Computed values

Crystal	Space group	System	Method	Remark	Result	experimental value
Zn2TeS	P-4m2	-	DFT (PBEsol)	-	volume 23.3 Å³ per atom	-
Ni2Al	P-3m1, trigonal	+4.5% uniaxial strain along [11-20]	r2SCAN meta-GGA	-	lattice constant a 3.943 Å; lattice constant c 4.902 Å; density 7.042 g/cm³; mean distance to the nearest neighbour 2.402 Å; shortest distance from Ni to its first shell of neighbours 2.378 Å; longest distance from Ni to its first shell of neighbours 3.032 Å	-
PbHg2S2Se	P3m1, trigonal	-	DFT (PBEsol)	-	calculated smallest direct gap 0.270 eV	-
MnFe3	Pmm2, orthorhombic	-	PET-OMat-S (machine-learned potential)	without LO-TO splitting	top optical phonon 285 cm⁻¹	-
ordered Hf0.5Zr0.5GeSe4	P2, monoclinic	-	DFT (PBE)	-	volume 30.3 Å³ per atom	-
zinc-blende aluminium arsenide	-	+1% biaxial strain in the (111) plane	DFT (PBEsol)	-	energy relative to the unstrained cell 2.211 meV/atom; mean in-plane stress, positive in tension 1.538 GPa	-
KScHf2O6	Amm2, orthorhombic	-	DFT (PBE)	-	energy of formation -3.14 eV per atom	-
ordered Mg0.5Zn0.5CuO2	Pm, monoclinic	on the lattice of MgCd2ZnO4	DFT (PBEsol)	-	density of states within about 0.2 eV of the Fermi level 0.686 states/eV per atom; spin polarisation near the Fermi level -33.63 %; largest spin moment on one atom 0.334 μB	-
Hf2CS2	I4/mmm, tetragonal	-	DFT-LDA	doubtful: it includes the strain energy of another functional's geometry	energy of formation -0.90 eV per atom	-
CdAl2Bi2	Cmmm, orthorhombic	-	r2SCAN meta-GGA	-	density of states within about 0.2 eV of the Fermi level 0.471 states/eV per atom	-
GaSb	F-43m	on the lattice of InSb	DFT (PBE)	doubtful	shear modulus (Hill average) 18.14 GPa; Young's modulus (Hill average) 37.92 GPa; elastic constant C11 35.99 GPa; elastic constant C12 2.86 GPa; elastic constant C44 19.27 GPa; Poisson's ratio (Hill average) 0.045	unstrained GaSb (phase not stated): shear modulus 34.2 GPa (isotropic average); unstrained GaSb (sphalerite, F-43m): Young's modulus 76 GPa; unstrained GaSb (zincblende, F-43m): Poisson's ratio 0.31
L11 CuPt	R-3m	-	DFT (PBEsol)	-	mean Fermi velocity 7.465 10⁵ m/s	-
3R-WS2	R3m	-	rVV10	-	energy of formation -0.90 eV per atom	WS2 (hexagonal, P63/mmc): formation enthalpy -259.4 kJ/mol (298 K)
GaB2N2P	P3m1, trigonal	at 10 GPa	TASK	-	mean electron mass 0.38 electron masses	-
zinc germanium dinitride	R-3m, rhombohedral	-	DFT (PBE)	-	hole mass (harmonic mean over directions) 0.641 m_e; shear modulus (Hill average) 111.3 GPa; Young's modulus (Hill average) 280.5 GPa; elastic constant C11 399.3 GPa; elastic constant C12 109.5 GPa	-
FeNiP6	C2/m	-	DFT (PBE)	-	lattice constant a 10.97 Å; lattice constant b 7.764 Å; lattice constant c 7.753 Å; β of the conventional cell 134.9 °	-
CuS	P42/mmc	-1.5% uniaxial strain along [110]	r2SCAN meta-GGA	-	volume 17.8 Å³ per atom	unstrained CuS (P63/mmc): volume 16.97 Å³/atom (diffraction)
TiTaN2	P4/mmm, tetragonal	-	DFT (PBE)	-	density of states within about 0.2 eV of the Fermi level 0.465 states/eV per atom; mean Fermi velocity 7.801 10⁵ m/s	-
ordered GaP0.75As0.25	Cm, monoclinic	-	r²SCAN+D3(BJ)	-	volume 20.6 Å³ per atom	-
LiPS2	P-3m1, trigonal	-	DFT (PBEsol)	-	volume 16.0 Å³ per atom	-
HfGeS3Se	P3m1, trigonal	-	PET-MAD-S 1.6+D3(BJ) (machine-learned potential)	-	shear modulus (Hill average) 20.27 GPa; Young's modulus (Hill average) 51.25 GPa; elastic constant C11 125.9 GPa; elastic constant C12 42.06 GPa; elastic constant C13 9.15 GPa; elastic constant C33 33.08 GPa	-
SnAsSe	-	two-dimensional structure	HSE06@PBE	-	calculated band gap 2.43 eV	-
RbNaTiF6	F-43m, cubic	-	PET-MAD-S 1.6 (machine-learned potential)	-	energy of formation -3.52 eV per atom	-
gamma′-Fe4C	Pm-3m	+1.6% uniaxial strain along [110]	DFT (PBE)	-	density of states within about 0.2 eV of the Fermi level 1.020 states/eV per atom; spin polarisation near the Fermi level -69.69 %; largest spin moment on one atom 2.799 μB; energy relative to the unstrained cell 0.783 meV/atom; uniaxial stress, positive in tension 1.779 GPa	-
ordered W0.5Mo0.5Ge0.5Si1.5	P4mm, tetragonal	-	DFT (PBEsol)	-	energy of formation -0.41 eV per atom	-
HfSiC2	R3m, rhombohedral	-	HSE06@PBE	-	calculated smallest direct gap 2.122 eV	-
Cu2CdPb	Fm-3m, cubic	-	r2SCAN meta-GGA	-	density of states within about 0.2 eV of the Fermi level 0.291 states/eV per atom; mean Fermi velocity 11.86 10⁵ m/s	-
TiSe2	-	sheet	PET-OMat-S (machine-learned potential)	-	lowest optical phonon at the zone centre (negative if imaginary) 52.30 cm⁻¹	-
NaMgBO3	C2/c, monoclinic	-	LAK	-	mean electron mass 0.47 electron masses	-
Sr2AgO4	I4/mmm, tetragonal	-	revPBE	doubtful	density of states within about 0.2 eV of the Fermi level 0.138 states/eV per atom	-
ordered W0.5Mo0.5N	P3m1, trigonal	+0.75% uniaxial strain along [0001]	MACE-MPA-0 (machine-learned potential)	-	volume 11.9 Å³ per atom	-
YSc3Ga3N7	R3m	-	DFT (PBEsol)	-	volume 10.9 Å³ per atom	-